According to r2SCAN+rVV10, InGaAsP (R3m, #160) has a bulk modulus of 70 GPa. At the r²SCAN level, the (0001) surface of Fe2Ge (P-3m1) shows a work function of 4.25 eV. According to r²SCAN, ZrNi$_3$P$_2$ (C2/m, #12) has a bulk modulus of 202 GPa. According to r²SCAN, Cu$_2$Mn$_3$TiS$_8$ (R-3m, #166) has a shear modulus of 34 GPa and a Young's modulus of 89 GPa. At the r2SCAN+rVV10 level, a (11-1)-oriented surface of CoC$_5$H$_5$O$_4$NS·3H$_2$O (P2$_1$, #4) (remark: may be polar) shows a surface energy of 0.34 J/m². At the r2SCAN+rVV10 level, SbS (P-3m1, #164) shows a bulk modulus of 34 GPa. When Dy2Mo2O7 (Fd-3m) is measured, the band gap is 0.17 eV (single crystal, 10 K, optical conductivity). According to r²SCAN, Dy2Mo2O7 (Fd-3m) (remark: 4f levels left out) has a calculated band gap of 0.00 eV. At the r2SCANh level, Cu$_2$NiSiO$_5$ (C2/m, #12) shows a net moment of 0.00 μB per atom. As measured, YAl (Cmcm) has a density of 3.921 g/cm³ (X-ray density). According to r²SCAN, B2 YAl has a density of 4.12 g/cm³, an energy above competing phases of 41 meV/atom, a cohesive energy of 4.29 eV/atom and a states at Fermi level of 0.32 per eV per atom. At the r²SCAN level, Ti3ZnN (Cmcm) shows a volume of 13.5 Å³ per atom. At the r²SCAN level, the (10-1) surface of Ti5TaC6 (C2/m) shows a work function of 4.18 eV. According to r2SCAN+U with independent particles and HSE06's gap, wolframite-type magnesium tungstate (gap: HSE06, wavelength: 589, thickness: 500) has a spread of the onset of absorption between polarisations of 0.20 eV, an absorption coefficient at 589 nm of 0.00 per μm, a limiting solar efficiency of a film 500 nm thick of 0.0 %, an electronic permittivity by independent particles of 4.36 and a Abbe number of 28.3. According to r²SCAN, the (100) surface of Sn5S6 (C2/m) has a surface energy of 0.13 J/m². According to r²SCAN, Ca$_2$FePdO$_6$ (P2$_1$/c, #14) has a calculated band gap of 0.00 eV. At the r²SCAN level, Rb$_2$Au$_5$In$_3$ (C2/m, #12) shows a net moment of 0.00 μB per atom. At the r²SCAN level, the (11-22) surface of Ti10Ga3Sb3 (P-62m) shows a surface energy of 1.66 J/m².